Q: What does LDA give for FeNi [Pm-3m]?
A: The net moment is 1.7 μB/atom.
Experiment gives FeNi (alloy, Fm-3m) a saturation moment per atom of 1.64 μB (magnetic induction).